Simulation summary

Experimentally, AlCu (body-centered orthorhombic) has a density of 5.13 g/cm³. GGA-PBEsol predicts that AlCu [P4/mmm] has an a-axis lattice constant of 2.793 Å, a lattice constant c of 3.353 Å, a density of 5.748 g/cm3, an average nearest-neighbour interatomic distance of 2.590 Å, a distance from aluminum to the closest atom in its first coordination shell of 2.590 Å and a largest Al–ligand distance in the first coordination shell of 2.793 Å.
PBE+D3(BJ) gives trigonal Mo3S5Se3V [P3m1, trigonal] an a-axis lattice constant of 3.196 Å, a lattice constant c of 24.38 Å, a density of 5.666 g/cm3 and an average nearest-neighbour interatomic distance of 2.418 Å.
GGA-PBE predicts that tetragonal Ge3Si [P-4m2, tetragonal] has an a-axis lattice constant of 4.021 Å, a lattice constant c of 5.686 Å, a density of 4.444 g/cm3 and an average nearest-neighbour interatomic distance of 2.452 Å.
GGA-PBEsol gives tetragonal Al3IrRu4Ti2 [P4mm, tetragonal] an a-axis lattice constant of 3.015 Å, a lattice constant c of 14.97 Å, a density of 9.431 g/cm3, an average nearest-neighbour interatomic distance of 2.587 Å, a distance from ruthenium to the closest atom in its first coordination shell of 2.561 Å and a largest Ru–ligand distance in the first coordination shell of 2.625 Å.
When FeB (Pnma) is measured, a = 5.501, b = 2.948, c = 4.06 Å (powder X-ray diffraction, on the paper's own axes). When unstrained FeB (Pnma) is measured, the density is 6.75 g/cm³. GGA-PBE predicts that β-FeB [Pnma] (-1.2% biaxial strain in the (100) plane) has an a-axis lattice constant of 5.482 Å, a b of 2.913 Å, a lattice constant c of 3.947 Å, a density of 7.026 g/cm3, an average nearest-neighbour interatomic distance of 1.950 Å and a distance from iron to the closest atom in its first coordination shell of 2.122 Å.
GGA-PBE predicts that Hf3ZrN4 [C2/m] (-2% biaxial strain in the (010) plane) has an a-axis lattice constant of 10.47 Å, a b of 3.262 Å, a lattice constant c of 5.467 Å, a density of 12.34 g/cm3, an average nearest-neighbour interatomic distance of 2.222 Å and a distance from nitrogen to the closest atom in its first coordination shell of 2.211 Å.
GGA-PBEsol gives K2Na2OI2 [I4/mmm] (+2.4% biaxial strain in the (001) plane) an a-axis lattice constant of 5.337 Å, a lattice constant c of 15.32 Å, a density of 2.999 g/cm3, an average nearest-neighbour interatomic distance of 2.588 Å, a distance from sodium to the closest atom in its first coordination shell of 2.208 Å and a largest Na–ligand distance in the first coordination shell of 2.208 Å.
Experimentally, Pt2Si (α, ZrH2 type, I4/mmm) has a density of 15.196 g/cm³ (at 34 at.% Si, X-ray density). GGA-PBE predicts that hexagonal diplatinum silicide [P63/mmc, hexagonal] has an a-axis lattice constant of 4.079 Å, a lattice constant c of 6.327 Å, a density of 15.24 g/cm3, an average nearest-neighbour interatomic distance of 2.516 Å, a distance from silicon to the closest atom in its first coordination shell of 2.355 Å and a largest Si–ligand distance in the first coordination shell of 2.355 Å.
r²SCAN gives Hf5NbN6 [P-3m1] (+0.5% biaxial strain in the (0001) plane) an a-axis lattice constant of 3.197 Å, a lattice constant c of 15.50 Å, a density of 12.94 g/cm3, an average nearest-neighbour interatomic distance of 2.241 Å, a distance from nitrogen to the closest atom in its first coordination shell of 2.204 Å and a largest N–ligand distance in the first coordination shell of 2.270 Å.
GGA-PBEsol predicts that tetragonal Co3Fe2Ni3 [P4mm, tetragonal] (-1.5% biaxial strain in the (001) plane) has an a-axis lattice constant of 3.435 Å, a lattice constant c of 7.087 Å, a density of 9.227 g/cm3, an average nearest-neighbour interatomic distance of 2.429 Å, a distance from nickel to the closest atom in its first coordination shell of 2.429 Å and a largest Ni–ligand distance in the first coordination shell of 2.484 Å.
GGA-PBE predicts that monoclinic Co4NiRh [Cm, monoclinic] has an a-axis lattice constant of 9.278 Å, a b of 2.570 Å, a lattice constant c of 6.008 Å, a density of 9.532 g/cm3, an average nearest-neighbour interatomic distance of 2.476 Å and an angle between the a and c axes of the conventional cell of 104.9 deg.
rev-vdW-DF2 predicts that trigonal ReSe4Sn [P3m1, trigonal] (at 2 GPa) has an a-axis lattice constant of 3.660 Å, a lattice constant c of 11.59 Å, a density of 7.664 g/cm3, an average nearest-neighbour interatomic distance of 2.619 Å, a distance from tin to the closest atom in its first coordination shell of 2.683 Å and a largest Sn–ligand distance in the first coordination shell of 2.692 Å.
When unstrained Mg2N2Sr (P-3m1) is measured, a = 3.622, c = 6.359 Å. GGA-PBE gives trigonal Mg2N2Sr [P-3m1, trigonal] (-2.4% biaxial strain in the (0001) plane) an a-axis lattice constant of 3.552 Å, a lattice constant c of 6.484 Å, a density of 3.849 g/cm3, an average nearest-neighbour interatomic distance of 2.250 Å, a distance from nitrogen to the closest atom in its first coordination shell of 2.129 Å and a largest N–ligand distance in the first coordination shell of 2.292 Å.
GGA-PBEsol gives rhombohedral AsCd2Cl [R3m, rhombohedral] (+0.8% biaxial strain in the (0001) plane) an a-axis lattice constant of 4.438 Å, a lattice constant c of 20.26 Å, a density of 4.830 g/cm3, an average nearest-neighbour interatomic distance of 2.602 Å, a distance from arsenic to the closest atom in its first coordination shell of 2.531 Å and a largest As–ligand distance in the first coordination shell of 2.570 Å.
GGA-PBEsol gives hexagonal N3TaTiW [P-6, hexagonal] an a-axis lattice constant of 5.096 Å, a lattice constant c of 2.818 Å, a density of 11.91 g/cm3 and an average nearest-neighbour interatomic distance of 2.046 Å.
r²SCAN predicts that trigonal Ga3P2Sb [P3m1, trigonal] (-2% biaxial strain in the (0001) plane) has an a-axis lattice constant of 3.932 Å, a lattice constant c of 9.958 Å, a density of 4.892 g/cm3, an average nearest-neighbour interatomic distance of 2.389 Å, a distance from gallium to the closest atom in its first coordination shell of 2.341 Å and a largest Ga–ligand distance in the first coordination shell of 2.639 Å.
GGA-PBE predicts that rhombohedral Al2AsP [R3m, rhombohedral] (-2% biaxial strain in the (0001) plane) has an a-axis lattice constant of 3.893 Å, a lattice constant c of 39.33 Å, a density of 3.085 g/cm3, an average nearest-neighbour interatomic distance of 2.398 Å, a distance from phosphorus to the closest atom in its first coordination shell of 2.382 Å and a largest P–ligand distance in the first coordination shell of 2.385 Å.
GGA-PBE predicts that tetragonal GeSbScTe4 [I-4m2, tetragonal] (+1.5% biaxial strain in the (001) plane) has an a-axis lattice constant of 6.124 Å, a lattice constant c of 11.89 Å, a density of 5.583 g/cm3, an average nearest-neighbour interatomic distance of 2.977 Å, a distance from scandium to the closest atom in its first coordination shell of 2.894 Å and a largest Sc–ligand distance in the first coordination shell of 3.063 Å.
GGA-PBEsol gives orthorhombic AlGaInSb3 [Imm2, orthorhombic] an a-axis lattice constant of 4.424 Å, a b of 4.431 Å, a lattice constant c of 18.84 Å, a density of 5.188 g/cm3 and an average nearest-neighbour interatomic distance of 2.692 Å.
When unstrained Bi4Se3 (hexagonal axes, R-3m) is measured, a = 4.27, c = 40 Å (single crystal, X-ray diffraction). PBE+D3(BJ) gives laitakarite (Bi4Se3) (+1.6% biaxial strain in the (0001) plane) an a-axis lattice constant of 4.345 Å, a lattice constant c of 38.74 Å, a density of 8.439 g/cm3, an average nearest-neighbour interatomic distance of 2.972 Å, a distance from bismuth to the closest atom in its first coordination shell of 2.913 Å and a largest Bi–ligand distance in the first coordination shell of 3.420 Å.
GGA-PBE predicts that monoclinic Be3S4Se2Zn3 [Cm, monoclinic] (+0.5% uniaxial strain along [001]) has an a-axis lattice constant of 6.451 Å, a b of 11.15 Å, a lattice constant c of 6.485 Å, a density of 3.851 g/cm3, an average nearest-neighbour interatomic distance of 2.192 Å and a distance from sulfur to the closest atom in its first coordination shell of 2.095 Å.
GGA-PBEsol predicts that Co2PdPtNi2 [P3m1] (-0.8% uniaxial strain along [0001]) has an a-axis lattice constant of 2.612 Å, a lattice constant c of 12.32 Å, a density of 12.25 g/cm3, an average nearest-neighbour interatomic distance of 2.472 Å, a distance from platinum to the closest atom in its first coordination shell of 2.612 Å and a largest Pt–ligand distance in the first coordination shell of 2.639 Å.
When MnMoO4 (α, C2/m) at ambient pressure is measured, the density is 4.178 g/cm³ (from lattice constants). GGA-PBEsol predicts that orthorhombic MnMoO4 [Cmmm, orthorhombic] (at 5 GPa) has an a-axis lattice constant of 6.570 Å, a b of 6.390 Å, a lattice constant c of 2.795 Å, a density of 6.082 g/cm3, an average nearest-neighbour interatomic distance of 1.889 Å and a mean Mo-site bond distance (CN = 6) of 1.964 Å.
r²SCAN gives HfOsSi [P-62m] (-1.2% uniaxial strain along [11-20]) an a-axis lattice constant of 6.591 Å, a lattice constant c of 3.738 Å, a density of 14.16 g/cm3, an average nearest-neighbour interatomic distance of 2.562 Å, a distance from silicon to the closest atom in its first coordination shell of 2.465 Å and a largest Si–ligand distance in the first coordination shell of 2.747 Å.